Simulation summary

PBE gives FeMnTe2 (10-10) [P-3m1, no. 164] (7.2 Å slab) (remark: doubtful) a density of states within about 0.2 eV of the Fermi energy of 0.703 states/eV per atom and a spin polarization P close to the Fermi level of 3.01 %.
PBE0@PBE predicts that a (110)-cut slab of ClCs (about 8 Å thick, with thallium in place of the outermost cesium) has a calculated lowest direct bandgap of 4.493 eV.
HSE03 predicts that a neutral In-on-Sc antisite (site 1 of 4) in YSc4InN6 [C2] (36-atom cell) has a calculated largest spacing between adjacent energy levels near the Fermi level of 1.852 eV and a calculated electronic gap between occupied and empty levels of 1.852 eV.
rev-vdW-DF2 gives a 2D sheet of Hf3SSe5 [R3, no. 146] (2 monolayers) an electron effective mass of 0.35 m0.
r2SCAN gives a sheet of Mo2NbReS8 a conduction band minimum below the vacuum level of 4.38 eV.
r²SCAN+SOC predicts that As2Ru2Sr (100) [I4/mmm, no. 139] (4.2 Å slab) has a WF of 4.37 eV.
r²SCAN+D3(BJ) gives the (100) surface of GaSb [I-4m2] (10.9 Å film) a WF of 4.53 eV. In experiments on GaSb (F-43m), the work function is 4 eV (single crystal, (100) face, p-type).
PBEsol gives Ge2SiSn [Cm, no. 8] an average bond length from Si to its 4 closest atoms of 2.409 angstrom and an average bond length from Sn to its 4 closest atoms of 2.634 angstrom.
PBE gives Al2As3In4P3 [Cm, no. 8] an average volume per atom of 25.9 Å³ per atom.
r²SCAN+D3(BJ) gives chalcopyrite ZnGeP2 [I-42d] an average volume per atom of 19.6 Å³ per atom. As measured, ZnGeP2 (I-42d) has a volume of 20.05 Å³/atom (diffraction).
PET-OMat-S (machine-learned potential) gives BiAs [R3m] an average volume per atom of 28.9 Å³ per atom.
PBEsol predicts that CdO6V2 (010) [C2/m, no. 12] (5.4 Å slab) has a conduction band minimum below the vacuum level of 4.95 eV.
r2SCAN gives HfSi2N4 [Imma] a unit-cell edge length a of 5.822 angstrom, a b-axis length of 5.866 angstrom and a unit-cell parameter c of 8.182 angstrom.
r²SCAN+rVV10 predicts that a neutral vacant antimony site in BrSSb [Pnma, no. 62] (24-atom supercell) has a total spin moment per cell of 1 μ_B and a maximum local spin moment of 0.159 μ_B.
r2SCAN gives AsLi4P3Zn4 [P-43m, no. 215] a hole conductivity effective mass (directional harmonic mean) of 0.227 m0.
PBEsol predicts that HfO4Sn (001) [P21/m, no. 11] (13.6 Å slab) has a VBM depth below vacuum of 6.80 eV.
PBE+D3(BJ) predicts that a sheet of As2Te3 [C2/m] (2 layers) has a conduction band minimum below the vacuum level of 4.17 eV.
PBE gives GdPt3 (111) [Pm-3m, no. 221] (11.8 Å slab) (remark: doubtful: it includes the strain energy of another functional's geometry) a surface energy γ of 1.41 J m⁻².
PET-OMat-S (machine-learned potential) gives Al5GaP2As4 [Cm] an average volume per atom of 22.6 Å³ per atom.
PBEsol gives H4NaO5P [P21/m, no. 11] an average volume per atom of 9.5 Å³ per atom.
PBE gives S2Zr (010) [P21/c, no. 14] (12.7 Å slab) a VBM depth below vacuum of 4.12 eV. Measurements on S2Zr (P-3m1) find an ionisation energy of 6.9 eV (single crystal, (001) face, photoemission threshold).
PET-OMAD-S (machine-learned potential) predicts that IrPtSi2 (100) [Pmn21, no. 31] (5.3 Å slab) has a surface energy γ of 2.03 J m⁻².
PBE gives tin at the titanium position in β-Br3Ti [P63/mcm, no. 193] (1 out of 6) (remark: doubtful: it includes the strain energy of another functional's geometry) a substitution energy E_sub of 1.96 eV.
PBE predicts that a (010)-cut slab of AgCa2Si (about 8 Å thick, orientation given in the ordered crystal's axes, with cadmium in place of the outermost silver) has a calculated band gap Eg of 0.00 eV.